DFT results

K2Mg2Nb4O13 [C2/m] by DFT-HSE06 → calculated band gap 4.48 eV
lanthanum aluminum germanide (LaAlGe) [P63/mmc] by DFT-r2SCAN → calculated band gap 0.00 eV [lab value: LaAlGe (body-centred tetragonal, LaPtSi type, I41md): band gap = 0 eV (metallic, no gap)]
NaCa2PbCl8 [P2/m] by DFT-HSE06 → calculated band gap 0.83 eV
CaCoAgP [P4/nmm] by DFT-r2SCAN → calculated band gap 0.00 eV
tondiite Cu3Mg(OH)6Cl2 by DFT-r2SCAN → calculated band gap 1.46 eV
KNa2SbF6 [R3] by DFT-HSE06 → calculated band gap 5.92 eV
V6F13 [P-1] by DFT-HSE06 → calculated band gap 0.37 eV
RaGa2Po4 [I422] by DFT-HSE06 → calculated band gap 0.52 eV